Computed values

With r2SCAN, we obtain for YCu2ZnGa (Imm2) an interband ε_2 at 3 eV of 8.1 and an interband ε_2 at 5 eV of 7.7.
Calculations on Mn4Rh3Pt (R-3m) with r2SCAN yield an average volume per atom of 14.3 Å³/atom.
With r2SCAN, we obtain for Sc4MgCuGa2 (R-3m) a calculated band gap of 0.00 eV.
With r2SCAN, we obtain for MnRhAs (P21/c) an average volume per atom of 15.7 Å³/atom. When MnRhAs (P-62m) is measured, the volume is 15.02 Å³/atom (diffraction).
Calculations on C10H10B2N4 (P21/m) with r2SCAN+rVV10 yield a ΔE_f of 0.12 eV per atom.
With r2SCAN, we obtain for Zr2Be2Cd (Cmmm) a Re(ε) at 633 nm of 0.24 and an imaginary part of the relative permittivity at 633 nm of 18.
With r2SCAN, we obtain for YIr2Ge2 (I4/mmm) a Re(ε) at 633 nm of 5.1 and an imaginary part of the relative permittivity at 633 nm of 16.
With r2SCAN, we obtain for Ti8C4O3 (C2/m) a L* value of 76, a CIELAB red-green coordinate a* of -1, a b* (CIELAB color) of 11 and a CIELAB chroma C* of 12.
Calculations on Y3TiNi8 (R3m) with r2SCAN yield a volume-specific absorption cross-section σ_abs/V of a small sphere in H₂O (400–700 nm) of 15 μm²/μm³ and a volume-specific absorption cross-section σ_abs/V of a small sphere in H₂O (700–1350 nm) of 3.5 μm²/μm³.
With r2SCAN, we obtain for LaRu2As2 (I4/mmm) a magnitude of the Ru quadrupole coupling constant of 17.4 MHz, a highest Ru NQR frequency of 5.21 MHz, an electric field gradient V_zz at As of 4.85 ×10²¹ V/m², an electric field gradient asymmetry η at the arsenic nucleus of 0.00, a magnitude of the As quadrupole coupling constant of 36.5 MHz and a highest As NQR frequency of 18.2 MHz.
Calculations on W3Ru3Ir2 (Pmmm) with r2SCAN yield an avg. Bader vol. (W) of 13.3 Å3, an avg. Bader vol. (Ru) of 14.2 Å3 and an avg. Bader vol. (Ir) of 16.8 Å3.
With r2SCAN, we obtain for BaZnSi (P63/mmc) an average volume per atom of 26.8 Å³/atom.
Calculations on AuGaTe2 (Ibam) with r2SCAN+rVV10 yield a mean net atomic charge of Au from Bader analysis of -0.20 e, a mean net atomic charge of Ga from Bader analysis of 0.68 e and a mean net atomic charge of Te from Bader analysis of -0.24 e.
With r2SCAN+rVV10, we obtain for Sc3CI5 (P-1) an avg. Bader vol. (Sc) of 11.7 Å3, an avg. Bader vol. (C) of 14.7 Å3 and an avg. Bader vol. (I) of 44.1 Å3.
With r2SCAN+rVV10, we obtain for MgHgSe2 (I-42d) an electric field gradient V_zz at Mg of -0.20 ×10²¹ V/m², an electric field gradient asymmetry η at the magnesium nucleus of 0.00, a magnitude of the Mg quadrupole coupling constant of 0.979 MHz, a highest Mg NQR frequency of 0.294 MHz, an electric field gradient V_zz at Se of -12.9 ×10²¹ V/m² and an electric field gradient asymmetry η at the selenium nucleus of 0.83.
With HSE06, we obtain for C24H16Cd2N18 (P-1) a calculated minimum direct band gap of 2.73 eV and a calculated E_g (with SOC) of 2.70 eV.